Computed values

* tetragonal Na2Zn2AsP in P-4m2: optB88-vdW average volume per atom 20.0 Å³/atom
* trigonal Ba3Ta2CrO9 in P-3m1, -2% uniaxial strain parallel to [0001]: PBEsol average volume per atom 12.9 Å³/atom
* orthorhombic Ba3Sn2O7 in Cmmm, (100) in-plane biaxial strain of -2.4%: r2SCAN average volume per atom 15.2 Å³/atom
* monoclinic Zn2Cd2S2SeTe in C2: PET-OMat-S (machine-learned potential) average volume per atom 26.2 Å³/atom
* tetragonal Ag2CoSiTe4 in I-42m, (001) in-plane biaxial strain of +2.4%: r2SCAN average volume per atom 29.8 Å³/atom
* VTe2 in R3m, at 0.5 GPa: rev-vdW-DF2 average volume per atom 24.6 Å³/atom; vs measured: VTe2 (C2/m) at ambient pressure: volume = 24.47 Å³/atom (diffraction)
* cubic Cu3NiTe4 in P-43m: PBEsol average volume per atom 22.3 Å³/atom
* Ni3Li in Pmm2: r2SCAN average volume per atom 10.6 Å³/atom
* tetragonal B5PAs2Sb2 in I-4m2: PET-OMAD-S (machine-learned potential) average volume per atom 14.7 Å³/atom
* tetragonal NaAlSiO4 in I-4: PBEsol average volume per atom 13.5 Å³/atom; vs measured: NaAlSiO4 (P32): volume = 13.44 Å³/atom (300 K, diffraction)
* orthorhombic C2N2S2Se in Pnma, (001) in-plane biaxial strain of +1.2%: r2SCAN+D3(BJ) average volume per atom 19.4 Å³/atom; vs measured: unstrained C2N2S2Se (Pnma): volume = 20.39 Å³/atom (diffraction)
* monoclinic Mg2Ge3ZnS6 in P2/m: PBEsol average volume per atom 17.9 Å³/atom
* hexagonal Be3N2 in P63/mmc: rSCAN average volume per atom 6.7 Å³/atom; vs measured: Be3N2 (Ia-3): volume = 6.75 Å³/atom (diffraction)
* rhombohedral SbInF6 in R-3, (0001) in-plane biaxial strain of -2.25%: SevenNet-0 (machine-learned potential) (remark: doubtful: it relaxed to a cell whose proportions differ from the given one's by over 8%) average volume per atom 18.2 Å³/atom
* hexagonal Ru7Rh in P-6m2: WC average volume per atom 13.5 Å³/atom
* monoclinic C6H14Cl4CoN2 in P21/c: HSE06+D3 average volume per atom 10.8 Å³/atom; vs measured: volume = 10.79 Å³/atom (120 K, diffraction)
* rhombohedral MgIn2S4 in R-3m: vdW-DF3-opt2 average volume per atom 23.8 Å³/atom; vs measured: MgIn2S4 (Fd-3m): volume = 21.80 Å³/atom (diffraction)
* trigonal ordered Cd0.625Hg0.375S in P3m1, (11-20) in-plane biaxial strain of -0.8%: PET-OMat-S+D3(BJ) (machine-learned potential) average volume per atom 25.3 Å³/atom
* orthorhombic Sn3Pb3C4Ge2 in Pmm2: PBEsol average volume per atom 21.0 Å³/atom
* tetragonal La2InO2 in I4/mmm, (001) in-plane biaxial strain of -1.6%: r2SCAN+SOC average volume per atom 24.1 Å³/atom
* monoclinic Mn2Ir in C2/m: PBEsol average volume per atom 11.7 Å³/atom
* rhombohedral PbTl2Se2O8 in R-3m: PBEsol average volume per atom 16.2 Å³/atom
* trigonal GaAlNSb in P3m1: LDA average volume per atom 17.8 Å³/atom
* tetragonal Ag5Cu3 in P4/mmm: PET-MAD-S 1.6 (machine-learned potential) average volume per atom 15.2 Å³/atom